First-principles data

LiVNBr (P-6m2)
functional: PBE+D3(BJ)
net spin moment: 0.10 μB per atom

Sn3NbS8, 2D sheet
functional: PBE
work function Φ: 5.86 eV

Mo4SeTe7 (Pm, monoclinic), +1% uniaxial strain parallel to [100]
functional: PBE+D3(BJ)
largest Se–ligand distance in the first coordination shell: 2.521 Å
average Poisson strain: -0.361 %

Ba2LiNaAs2 (P-62m, hexagonal), under biaxial strain of +3% in the (10-10) plane
functional: PBE
c: 9.767 Å
ρ: 4.124 g/cm3
mean nearest-neighbour distance: 3.087 Å
min. Na–1NN distance: 3.042 Å
largest Na–ligand distance in the first coordination shell: 3.878 Å
lattice strain Δd/d0 of the (10-10) planes: -2.462 %

AlB3As4 (Imm2, orthorhombic)
functional: PBE+D4
remark: doubtful: it relaxed to a cell whose proportions differ from the given one's by over 8%
volume per atom: 19.3 Å3/atom

Bi2Ca2Ba (P-3m1, trigonal)
functional: PET-OMat-S (machine-learned potential)
remark: without LO-TO splitting
highest Γ-point phonon frequency: 162 cm-1

V2Ag2BaO7 (I4/mmm, tetragonal)
functional: PBE+U
net spin moment: 0.00 μB per atom

β-BiI (C2/m)
functional: HSE06@PBE
calculated bandgap energy: 1.13 eV
experimental value: band gap = 0.12 eV (at 316 K, by angle-resolved photoemission, on a single crystal)

Al2InScN4 (P3m1, trigonal), under biaxial strain of -0.75% in the (11-20) plane
functional: PBE
lattice strain Δd/d0 of the (11-20) planes: 0.631 %

CoMnB2 (Pmn2_1, orthorhombic), -0.8% uniaxial strain parallel to [100]
functional: PBE
density of states N(E) averaged over approximately EF ± 0.2 eV: 0.512 states/eV per atom
spin polarisation near the Fermi level: -44.37 %
largest local spin magnetic moment μ_spin: 1.776 μB
strain energy per atom: 0.588 meV/atom
σ (uniaxial, tension positive): -2.819 GPa

NiO (R-3m), +2% uniaxial strain along [11-20]
functional: PBEsol
volume per atom: 8.8 Å3/atom
experimental value: unstrained NiO (Fm-3m): volume = 9.11 Å³/atom (diffraction)

Mg2HfZrO6 (P4/mmm)
functional: PBE
ρ: 5.010 g/cm3
mean nearest-neighbour distance: 2.213 Å
unit-cell edge length a: 4.094 Å
c: 8.191 Å
mean Mg-site bond distance (CN = 12): 2.896 Å

Sb2Te3, sheet
functional: HSE06@PBE
CBM depth below vacuum: 3.79 eV

WO3 (P4/nmm, tetragonal), under biaxial strain of -3% in the (110) plane
functional: SevenNet-l3i5 (machine-learned potential)
volume per atom: 13.7 Å3/atom
experimental value: unstrained WO3 (P4/nmm): volume = 13.83 Å³/atom (diffraction)

AlGaAsSb (P3m1, trigonal)
functional: PET-OMAD-S (machine-learned potential)
remark: without LO-TO splitting
highest Γ-point phonon frequency: 319 cm-1

Heusler FeCo2In (Fm-3m), +2% uniaxial strain along [111]
functional: TPSS
average vF: 5.717 10⁵ m/s
largest local spin magnetic moment μ_spin: 2.804 μB

CdHgSTe (R3m, rhombohedral)
functional: PET-OMat-S (machine-learned potential)
elastic constant C44: 10.46 GPa

Ni3MnO4 (P2/m, monoclinic), under biaxial strain of +1% in the (001) plane
functional: rigid-ion Morse (force field)
volume per atom: 9.7 Å3/atom

GeSi2C2Sn (Imm2)
functional: PBE
density of states N(E) averaged over approximately EF ± 0.2 eV: 0.256 states/eV per atom

gamma-CuTi, at 4 GPa
functional: PBE
basal-plane resistivity scaling figure of merit (ρ0λ): 9.602 10⁻¹⁶ Ω m²
ρ0 × λ (∥ c): 13.92 10⁻¹⁶ Ω m²

B2 RuSc (Pm-3m, cubic), under biaxial strain of -0.75% in the (001) plane
functional: CHGNet 0.3.0 (machine-learned potential)
remark: without LO-TO splitting
highest Γ-point phonon frequency: 100 cm-1

TiGeSi (F222), +0.5% biaxial strain in the (001) plane
functional: PBE
density of states N(E) averaged over approximately EF ± 0.2 eV: 0.363 states/eV per atom
strain energy per atom: 0.509 meV/atom
average in-plane stress (tensile positive): 1.249 GPa

TaLi2SbO6 (P4/m, tetragonal), at 3 GPa
functional: HSE06@PBE
calculated bandgap energy: 3.47 eV

InAuLu6 (Pm-3, cubic)
functional: PBE
ρ: 10.89 g/cm3
mean nearest-neighbour distance: 3.040 Å
unit-cell edge length a: 5.921 Å
mean In-site bond distance (CN = 12): 3.312 Å